Computed values

According to PBEsol, trigonal Zn2HgS2Se (space group P3m1) has a single-crystal elastic constant C13 of 45.60 GPa, a single-crystal elastic constant C33 of 120.9 GPa and a single-crystal elastic constant C44 of 21.75 GPa.
At the LDA level, Pb2GaSbO6 (space group P4/mmm) shows a single-crystal elastic constant C33 of 285.3 GPa, a single-crystal elastic constant C44 of 93.64 GPa, a Hill-averaged Poisson ratio of 0.257, a longitudinal sound speed in the polycrystalline material of 5.706 km/s, a transverse elastic wave velocity in the polycrystal of 3.265 km/s and an elastic Debye temperature θD of 467.1 K.
At the r2SCAN level, C49 TiSi2 (space group Cmcm) shows an electronic density of states near the Fermi level (within about 0.2 eV) of 0.245 states/eV per atom.
According to PBEsol, cubic FeCo (space group Pm-3m) (remark: doubtful) has a volume per atom of 10.2 Å3/atom. In the lab, it shows a volume of 11.66 Å³/atom (diffraction).
At the PBEsol level, tetragonal RhCo2 (space group I4/mcm) (lattice fixed to that of Co2Cu) shows a net spin moment of 1.20 μ_B/atom.
At the PBEsol level, a free-standing 2D crystal of NbTaSe2S2I4 (uniaxial ΔL/L0 = +3% along the in-plane direction orthogonal to a shortest lattice vector) shows an in-plane strain perpendicular to the loading direction of -0.540 %.
According to GW (G₀W₀@LDA), fluorite-type MgF2 (space group Fm-3m) (at 4 GPa) has a computed min. direct gap of 11.84 eV. Experimentally, MgF2 (P42/mnm) at ambient pressure has a band gap of 12.4 eV (reflectance).
At the SCAN level, trigonal Ge5Si (space group P-3m1) shows a volume per atom of 22.3 Å3/atom.
At the PBE level, orthorhombic Sn3HfO8 (space group Pmmm) (strained +2.25% in shear between [100] and [001]) shows a computed min. direct gap of 1.339 eV.
According to vdW-DF-cx, PdAs2 (space group I4/mmm) (-1.2% biaxial strain in the (001) plane) has a lowest Γ-point phonon frequency excluding acoustic modes (imaginary reported as negative) of 38.02 cm⁻¹.
According to MACE-MPA-0 (machine-learned potential), hexagonal Ti3Si3N8 (space group P-6) (remark: without LO-TO splitting) has a highest optical phonon frequency at Γ of 733 cm⁻¹.
At the MACE-MPA-0+D3(BJ) (machine-learned potential) level, layered CoLiO2 shows a volume per atom of 8.3 Å3/atom. In experiments on CoLiO2 (R-3m), the volume is 8.06 Å³/atom (diffraction).
At the r2SCAN level, monoclinic ZnCd2SSe2 (space group Cm) (biaxial ε∥ = -1%, (100) plane) shows an energy relative to the unstrained structure of 1.379 meV atom⁻¹ and an average in-plane stress (tensile positive) of -0.765 GPa.
At the PET-OMat-S (machine-learned potential) level, orthorhombic AgRe (space group Cmmm) (remark: without LO-TO splitting) shows a highest optical phonon frequency at Γ of 175 cm⁻¹.
At the rVV10 level, a free-standing 2D crystal of BiSbSeTe2 (remark: doubtful) shows an ionization energy of 5.42 eV.
According to WC, orthorhombic ZnNaHBr2 (space group Pmmm) has a hole effective mass mh* harmonically averaged over directions of 0.797 m_e.
At the r2SCAN level, CaC2-type BaO2 (remark: doubtful) shows a volume per atom of 16.6 Å3/atom. In experiments on it, the volume is 16.33 Å³/atom (diffraction).
According to PBE, Ni20Zn3B6 (space group Fm-3m) has a maximum local spin moment of 0.000 μ_B.
At the PBEsol level, cubic SnZrSr2O6 (space group Fm-3m) shows a formation energy of -2.86 eV per atom.
At the PET-OMAD-S (machine-learned potential) level, cubic LaH2 (ε_[001] = +1.5%, uniaxial) shows an energy relative to the unstrained structure of -0.727 meV atom⁻¹ and a uniaxial stress (tension positive) of -0.788 GPa.
At the SevenNet-0 (machine-learned potential) level, rhombohedral In2CS (space group R3m) shows a single-crystal elastic constant C44 of 19.28 GPa, a Hill-averaged Poisson ratio of 0.330, a longitudinal sound speed in the polycrystalline material of 4.526 km/s, a transverse elastic wave velocity in the polycrystal of 2.278 km/s and an elastic Debye temperature θD of 276.0 K.
According to PBE0, rhombohedral ScLuO3 (space group R3m) (ε_[0001] = +3%, uniaxial) has a computed min. direct gap of 5.949 eV.
At the PET-OMAD-S+D3(BJ) (machine-learned potential) level, kochkarite (Bi4PbTe7) shows a volume per atom of 31.6 Å3/atom.
According to EAM (force field), monoclinic Al3CuAg (space group Cm) (remark: doubtful: it relaxed to a cell whose proportions differ from the given one's by over 8%) has a lowest Γ-point phonon frequency excluding acoustic modes (imaginary reported as negative) of 98.28 cm⁻¹.